Computed values

- rhombohedral ordered GaP0.5As0.5 (11-20) surface (R3m), d_slab = 5.8 Å: DFT (PBE) ionization potential 5.05 eV
- tetragonal ordered InP0.5As0.5 (P-4m2), V(In)^{0} defect, 32-atom cell, chemical potentials of the pure elements: SCAN (remark: doubtful: it includes the strain energy of another functional's geometry) formation energy 3.75 eV
- NiPS3, atomically thin sheet: optB86b-vdW (remark: not the ground state) work function 5.47 eV
- monoclinic LiCa4GaAs4 (010) surface (Cm), d_slab = 4.2 Å: PBE+D3(BJ) (remark: doubtful: it includes the strain energy of another functional's geometry) surface energy 0.89 J/m2
- Ga8AlInAs10 (P-4): PET-OMat-S (machine-learned potential) formation energy -0.33 eV/atom
- InAl5 (C2/m), neutral In vacancy, 36-atom cell, In-rich: DFT (PBE) (remark: doubtful) formation energy -0.02 eV
- hexagonal TiSiC2 (11-20) surface (P63mc), d_slab = 4.8 Å: RPBE electron affinity 3.69 eV
- CuI (P4/nmm): DFT-LDA electron effective mass 0.20 m_e [lab value: CuI (F-43m): electron mass 0.3 m_e (quoted handbook value)]
- Ag2GaSn (P-6m2): DFT (PBEsol) density of states within about 0.2 eV of the Fermi level 0.371 states/eV per atom
- rhombohedral SnZnSe2 (R3m), atomically thin sheet, layer number N = 1: PBE+D3(BJ) hole mass (harmonic mean over directions) 0.233 m_e
- B27-TiB, Nb(Ti) defect, 1 out of 16: r2SCAN+SOC (remark: doubtful: it includes the strain energy of another functional's geometry) substitution energy 0.04 eV
- monoclinic GdGaO3 (C2/m): DFT (PBEsol) shear modulus (Hill average) 53.68 GPa, Young's modulus (Hill average) 143.3 GPa, largest spin moment on one atom 6.786 μB, Poisson's ratio (Hill average) 0.334, longitudinal speed of sound in a polycrystal 5.659 km/s, transverse speed of sound in a polycrystal 2.823 km/s
- NiAs-type CrSb (P63/mmc): DFT (PBE) magnetic moment 1.42 μB/atom
- α-Ga2O3 (R-3c): AM05 volume 9.9 Å³/atom [lab value: Ga2O3 (C2/m): volume 10.44 Å³/atom (273 K, diffraction)]
- NiAgCu4 (Cm), (010) surface, 5.5 Å film: RPBE (remark: doubtful) density of states within about 0.2 eV of the Fermi level 0.480 states/eV per atom
- monoclinic PbSbS2Br (100) surface (C2/m), d_slab = 13.7 Å: DFT (PBEsol) ionization potential 5.30 eV